| Formula | Symmetry | Functional | Result | experiment |
|---|---|---|---|---|
| As2CsO8Ta | #12 | r2SCAN | density 4.56 g/cm³; energy above competing phases -35 meV/atom; cohesive energy 5.11 eV/atom | - |
| NbRh2Zn | #139 | the RPA on formation and cohesion (on PBEsol's orbitals) | formation energy by the RPA -0.57 eV per atom | - |
| Ac2As2O3Ti2 | #139 | PBEsol | rise of pressure for each kelvin at fixed volume and 300 K by PBEsol 2.21 MPa/K | - |
| K2Ba(O2)2 | Ibam | DD-r²SCANH with spin-orbit coupling | excess of the least direct gap over the band gap by DD-r2SCANH 0.00 eV | - |
| Cs3Cu2AuSb2 | C2/m | r2SCAN | volume 35.7 Å³/atom | - |
| Mn2P2Sr | #139 | r2SCAN | computed least direct gap 0.74 eV | - |
| KPt2Se3 | #166 | r²SCAN+rVV10 | volume 24.9 Å³/atom | - |
| CdF6Pb2 | #14 | PBE | computed band gap 3.60 eV | - |
| Yb2AsI | R-3m | r2SCAN | magnetic moment 0.00 μB/atom | - |
| cupromolybdite (Cu3Mo2O9) | - | r2SCAN | volume 13.6 Å³/atom | volume = 13.74 Å³/atom (diffraction) |
| As2Ba2Mg | #72 | PBE | volume 32.5 Å³/atom | - |
| CoH2O2 | #19 | r2SCAN | volume 10.5 Å³/atom | - |